Simulation summary

| crystal | space group | case | theory | remark | top optical phonon [cm⁻¹] | expt. |
|---|---|---|---|---|---|---|
| rocksalt hafnium(III) nitride | No. 225 | - | WC | without LO-TO splitting | 507 | - |
| ordered Al0.5Ga0.5P | No. 115 | [110] axis strained uniaxially by -1.5% | GGA-PBE | without LO-TO splitting | 426 | - |
| LaLuCO | R3m | +3% uniaxial strain along [0001], other dimensions held | SevenNet-0 (machine-learned potential) | without LO-TO splitting | 498 | - |
| zinc-blende SiGe | F-43m | - | GGA-PBEsol | without LO-TO splitting | 406 | Si0.5Ge0.5 (diamond-type random alloy, Fd-3m): highest zone-centre phonon 490 cm⁻¹ (film, 300 K, Raman scattering) |
| ordered Ta0.5Nb0.5C | No. 166 | -1.5% biaxial strain parallel to (0001) | PET-MAD-S 1.6 (machine-learned potential) | without LO-TO splitting | 624 | - |
| VIrSi | F-43m | - | PET-OMat-S (machine-learned potential) | without LO-TO splitting | 310 | - |
| Ag3Fe | No. 225 | - | EAM (force field) | without LO-TO splitting | 178 | - |
| ZrVN2 | No. 164 | -4.5% biaxial strain parallel to (0001) | RPBE | without LO-TO splitting | 571 | - |
| Sr2ZrPbO6 | No. 38 | - | MACE-MPA-0 (machine-learned potential) | without LO-TO splitting | 687 | - |
| Fe2CoPd | No. 123 | -3% biaxial strain parallel to (001) | GGA-PBE | without LO-TO splitting | 237 | - |
| NiSc | Pm-3m | -3% biaxial strain in the (001) plane | MACE-MPA-0 (machine-learned potential) | without LO-TO splitting | 184 | - |
| SnGeO4 | Cmmm | +2% biaxial strain in the (001) plane | GGA-PBE | without LO-TO splitting | 711 | - |
| Co2P | Fm-3m | +2.25% biaxial strain in the (001) plane | GGA-PBEsol | without LO-TO splitting | 393 | - |
| HfTi3O8 | Cmmm | on the lattice of GeTi3O8 | GGA-PBEsol | without LO-TO splitting | 881 | - |
| Rb2NiTe2 | No. 71 | - | GGA-PBE | without LO-TO splitting | 228 | - |
| MoSTe | R3m | - | PET-OMat-S+D3(BJ) (machine-learned potential) | without LO-TO splitting | 427 | - |